Crystal	Symmetry	System	experimental value	Method	Remark	Result
Nb4V2C3	-	(10-10)-cut slab, film thickness ca. 9 Å, Miller–Bravais indices {11-20} in the hexagonal parent, W substitution at the outermost Nb positions	-	vdW-DF	-	net magnetic moment 0.1 μB/atom
TiSiC2	P63mc	indium at the silicon position, 1 of 8 replaced	-	optB88-vdW	doubtful: it includes the strain energy of another functional's geometry	substitution energy 3.3 eV
MnPt3O8	-	neutral vacant oxygen site (next to 3 Pt) in a sheet, supercell size: 36 atoms, reference: pure elements	-	HSE06	not the ground state; doubtful: it includes the strain energy of another functional's geometry	formation energy 2.1 eV
delafossite PdCoO2	R-3m	iron at the palladium position, 1 of 7 replaced	-	r2SCAN	-	lattice constant a 2.821 Å; lattice constant c 17.76 Å
TiTaRu6	P4/mmm	neutral tantalum on the ruthenium site (next to 8 Ru and 4 Ti), supercell size: 32 atoms, reference: pure elements	-	HSE06	doubtful: it includes the strain energy of another functional's geometry	formation energy -1.3 eV
LuClBr2	C2/m	-	-	rev-vdW-DF2	-	formation energy -2.2 eV/atom
Rh2ZnSn4	R-3m	silver at the zinc position, 1 of 4 replaced	-	r2SCAN	-	substitution energy 0.2 eV
BaBF5 (100) surface	Pmn21	12.4 Å slab	-	r2SCAN-L	-	electron affinity 1.2 eV
Y2Co2Ga	C2/m	lead at the gallium position, 1 of 6 replaced	-	r2SCAN	-	density of states within about 0.4 eV of the Fermi level 0.703 states/eV per atom; spin polarisation near the Fermi level -22.73 %; largest spin moment on one atom 1.354 μB
barium indium oxide	C2/m	-	Ba2In2O5 (Ima2): optical gap 2.94 eV (at an unstated temperature, by diffuse reflectance spectroscopy, on a polycrystal)	r2SCAN+rVV10	-	calculated widest gap near the Fermi level 2.334 eV; calculated gap between filled and empty levels 2.334 eV
Ca2BiSb (11-20) surface	R3m	7.3 Å slab	-	r2SCAN	-	surface energy 0.7 J/m2
Rb4HCl3	Cmmm	tellurium at the chlorine position (site 1 of 2), 1 of 12 replaced	-	PBEsol	-	net spin moment of the cell 1 μB; largest spin moment on one atom 0.271 μB
NaSrVF6	P312	neutral H interstitial, 27-atom cell	-	r2SCAN+D3(BJ)-ATM	-	net spin moment of the cell 7 μB; largest spin moment on one atom 2.168 μB
Fe2Al	P-3m1	-	-	MACE-MPA-0 (machine-learned potential)	-	lowest optical phonon at the zone centre (negative if imaginary) 174.7 cm⁻¹
ZrCoSi	P4/nmm	(100) surface, 13.0 Å film	-	LDA	-	density of states within about 0.2 eV of the Fermi level 0.743 states/eV per atom
Ta6NbCo6 (10-11) surface	R-3m	8.4 Å slab	-	HSE06	-	density of states within about 0.2 eV of the Fermi level 0.751 states/eV per atom
tetragonal pentamolybdenum trisilicide	I4/mcm	-	a = 9.642, c = 4.909 Å	r2SCAN	-	lattice constant a 9.644 Å; lattice constant c 4.891 Å
silver nickel oxide (001) surface	C2/c	9.9 Å slab	-	r2SCAN	-	density of states within about 0.2 eV of the Fermi level 0.127 states/eV per atom; spin polarisation near the Fermi level 95.28 %; largest spin moment on one atom 0.900 μB
Ca3Mg2Ag	P4/mmm	-	-	MGGAC	-	density of states within about 0.2 eV of the Fermi level 0.722 states/eV per atom
CoAgAl2	Fm-3m	-	-	r2SCAN	-	volume 14 Å³/atom
ZrV4Mo	F-43m	Ta substituting for V, 1 in 16	-	r2SCAN	-	substitution energy 0.3 eV
γ-cupric molybdate	P-1	indium at the copper position (site 2 of 3), 1 of 6 replaced	-	PBEsol	-	largest spin moment on one atom 0.459 μB
Mn6Ge2P	P-62m	-	-	r2SCAN+rVV10	-	net magnetic moment 2.0 μB/atom
BaAu3Si	R3m	(11-20) surface, 16.9 Å film	-	PBEsol	doubtful: the cells may differ in a second way, such as a distortion that only some of them made, so their differences needn't come from the stated change	work function 4.2 eV